natrite (Na<sub>2</sub>CO<sub>3</sub>), ε<sub>biax</sub> = -0.75% in the (001) plane
functional: PBE0@PBE
computed smallest valence-to-conduction band gap at the same k-point: 6.513 eV

Hf<sub>3</sub>Sr<sub>4</sub>O<sub>10</sub> (I4/mmm, No. 139)
functional: HSE03
computed smallest valence-to-conduction band gap at the same k-point: 5.241 eV

Al<sub>2</sub>GaInP<sub>4</sub> (P3m1, No. 156), ε<sub>biax</sub> = -1.5% in the (0001) plane
functional: PBE0
computed smallest valence-to-conduction band gap at the same k-point: 2.797 eV

Ge<sub>3</sub>Si<sub>3</sub>N<sub>8</sub> (P-6, No. 174), uniaxial strain ε = -1% along [0001]
functional: AM05
computed smallest valence-to-conduction band gap at the same k-point: 3.248 eV

SnZr<sub>3</sub>O<sub>8</sub> (I-42m, No. 121)
functional: HSE06@PBE
computed smallest valence-to-conduction band gap at the same k-point: 5.483 eV

BiSbTe<sub>3</sub>, 2D sheet, in-plane strain: +0.8%, biaxial
functional: PBEsol+D3(BJ)
computed smallest valence-to-conduction band gap at the same k-point: 1.014 eV

Li<sub>2</sub>SbNbO<sub>6</sub> (Amm2, No. 38)
functional: r2SCAN0
computed smallest valence-to-conduction band gap at the same k-point: 4.277 eV

Ga2AlAs3 (I-4m2), +1% biaxial strain in the (001) plane
functional: PBEsol+D3(BJ)
computed smallest valence-to-conduction band gap at the same k-point: 0.855 eV

cubic perovskite TiCaO<sub>3</sub>
functional: PBEsol0
computed smallest valence-to-conduction band gap at the same k-point: 4.522 eV
measured: TiCaO3 (orthorhombic perovskite, Pnma): smallest direct gap 3.5 eV (Gamma-Gamma, approximate)

Al<sub>2</sub>InN<sub>3</sub> (Cmc2<sub>1</sub>, No. 36)
functional: B3LYP
computed smallest valence-to-conduction band gap at the same k-point: 3.845 eV

ZnCd<sub>3</sub>S<sub>4</sub> (P-43m, No. 215)
functional: TASK
computed smallest valence-to-conduction band gap at the same k-point: 2.811 eV

GaInBi<sub>2</sub>O<sub>6</sub> (P-6m2, No. 187), at a pressure of 6 GPa
functional: PBE
computed smallest valence-to-conduction band gap at the same k-point: 2.021 eV

GeSe, 2D sheet, uniaxial Δa/a<sub>0</sub> = +0.75%, with a the shortest lattice vector
functional: LDA
computed smallest valence-to-conduction band gap at the same k-point: 0.875 eV

CdSe<sub>2</sub>O<sub>5</sub> (C2/c, No. 15)
functional: PBEsol
computed smallest valence-to-conduction band gap at the same k-point: 3.252 eV

BaI<sub>2</sub> (R-3m, No. 166)
functional: PBE0
computed smallest valence-to-conduction band gap at the same k-point: 5.414 eV

In<sub>2</sub>SrAs<sub>2</sub> (P6<sub>3</sub>/mmc, No. 194)
functional: HSE06
computed smallest valence-to-conduction band gap at the same k-point: 0.167 eV

CdS (P6<sub>3</sub>/mmc, No. 194), (11-20)-plane biaxial strain: +3%, cell clamped out of plane
functional: rSCAN
computed smallest valence-to-conduction band gap at the same k-point: 0.571 eV
measured: unstrained CdS (P63mc): band gap 2.4 eV (295 K)

SnHfO<sub>4</sub> (P-4m2, No. 115)
functional: GW (G₀W₀@LDA)
computed smallest valence-to-conduction band gap at the same k-point: 3.536 eV

rhombohedral LaGaO<sub>3</sub>, ε<sub>biax</sub> = -1.2% in the (0001) plane
functional: HSE06@PBE
computed smallest valence-to-conduction band gap at the same k-point: 5.285 eV
measured: unstrained LaGaO3 (orthorhombic perovskite, Pnma): band gap 4.4 eV

Zr<sub>2</sub>N<sub>2</sub>ClBr (Pmm2, No. 25), ε<sub>biax</sub> = -0.8% in the (001) plane
functional: HSE06@PBE
computed smallest valence-to-conduction band gap at the same k-point: 3.208 eV

α-quartz SiO<sub>2</sub> (P3<sub>2</sub>21, No. 154), +3% [0001] uniaxial strain, lateral dimensions fixed
functional: PBEsol
computed smallest valence-to-conduction band gap at the same k-point: 5.897 eV
measured: unstrained SiO2 (P42/mnm): optical gap 8.75 eV (single crystal, 290 K, optical absorption threshold)

ScYO<sub>3</sub> (R-3c, No. 167)
functional: HSE06
computed smallest valence-to-conduction band gap at the same k-point: 5.444 eV

HfO<sub>2</sub> (Pca2<sub>1</sub>, No. 29)
functional: HSE06@PBE
computed smallest valence-to-conduction band gap at the same k-point: 6.482 eV
measured: HfO2 (monoclinic, P21/c): smallest direct gap 5.61 eV (powder, 300 K, diffuse reflectance)

InAlP2 (P-4m2), +2% uniaxial strain along [001]
functional: GW (G₀W₀@PBEsol)
computed smallest valence-to-conduction band gap at the same k-point: 2.376 eV
measured: In0.5Al0.5P (zincblende random alloy, F-43m): smallest direct gap 2.6 eV (film, low-temperature optical absorption)

AlIn<sub>2</sub>PAs<sub>2</sub> (Imm2, No. 44)
functional: GW (G₀W₀@PBE)
computed smallest valence-to-conduction band gap at the same k-point: 1.196 eV

Y8O8STe3 (P4/mmm)
functional: r2SCAN
computed smallest valence-to-conduction band gap at the same k-point: 2.143 eV

rutile (TiO<sub>2</sub>), +5.4% shear, axes [110] and [001]
functional: AM05
computed smallest valence-to-conduction band gap at the same k-point: 1.776 eV
measured: unstrained TiO2 (rutile, P42/mnm): smallest direct gap 3.2 eV

Ba<sub>2</sub>H<sub>3</sub>NO<sub>6</sub> (P-62m, No. 189), ε<sub>biax</sub> = +3.6% in the (0001) plane
functional: WC
computed smallest valence-to-conduction band gap at the same k-point: 2.779 eV

ZrHfMg<sub>4</sub>O<sub>8</sub> (C2/m, No. 12), lattice fixed to that of Mg<sub>4</sub>HfTiO<sub>8</sub>
functional: rVV10
computed smallest valence-to-conduction band gap at the same k-point: 3.946 eV

PtCdH<sub>6</sub> (R-3, No. 148), at a pressure of 6 GPa
functional: HSE06@PBE
computed smallest valence-to-conduction band gap at the same k-point: 3.050 eV

InCu<sub>2</sub>ScO<sub>4</sub> (C2/m, No. 12)
functional: r2SCAN+D3(BJ)
computed smallest valence-to-conduction band gap at the same k-point: 1.603 eV

Ga<sub>2</sub>InYO<sub>6</sub> (Cm, No. 8)
functional: GLLB-SC
computed smallest valence-to-conduction band gap at the same k-point: 4.191 eV